Computed values

Crystal, Symmetry, Case, Functional, Volume [Å³/atom], expt.
silica, P6_222, "biaxial ε∥ = +1.5%, (11-20) plane", PBE+D3(BJ), 14, unstrained SiO2 (P6222): volume = 13.23 Å³/atom (diffraction)